C5H8O3S2 (P21/c): theory against experiment

Volume: calculated: r²SCAN+rVV10 10.68 Å³/atom; PET-MAD-S 1.6+D3(BJ) (machine-learned potential) 11.1 Å³/atom; rVV10 10.76 Å³/atom; HSE06+D3 11.13 Å³/atom; r²SCAN+D3(BJ) 10.81 Å³/atom | experiment: 11.37 Å³/atom (150 K, diffraction)